Computed values

Within PET-OMAD-S (machine-learned potential), TiTaW2Mo4 in P4/mmm is found to have a bulk modulus B0 of 238 GPa.
In7As3Sb4 in Cm was studied in PET-OMAD-S (machine-learned potential), where its bulk modulus B0 equals 45 GPa.
Within TPSS, wurtzite aluminum antimonide is found to have a bulk modulus B0 of 52 GPa. As measured, AlSb (F-43m) has a bulk modulus of 58.1 GPa.
Ag3HfC in Pm-3m was studied in DFT (LDA), where its bulk modulus B0 equals 160 GPa.
D022 tantalum trialuminide was studied in DFT (PBE), where its bulk modulus B0 equals 132 GPa.
PbMnCa in P4/nmm was studied in PET-OMat-S (machine-learned potential) (remark: not the ground state), where its bulk modulus B0 equals 41 GPa.
Within SevenNet-l3i5 (machine-learned potential), WMoRu3Co3 in Pm is found to have a bulk modulus B0 of 273 GPa.
Within DFT (PBEsol), 2H-silver is found to have a bulk modulus B0 of 117 GPa. In experiments on Ag (Fm-3m), the bulk modulus is 101 GPa.
TaSi3C4 in P3m1 was studied in PET-MAD-S 1.6 (machine-learned potential), where its bulk modulus B0 equals 205 GPa.
Nb2AlAsS4 in P-3m1 was studied in PET-OMat-S (machine-learned potential), where its bulk modulus B0 equals 88 GPa.
Within SevenNet-0 (machine-learned potential), CoAgAl in P3m1 is found to have a bulk modulus B0 of 131 GPa.
ordered Sn0.5GeSi1.5N4 in Pm was studied in MACE-MPA-0 (machine-learned potential), where its bulk modulus B0 equals 155 GPa.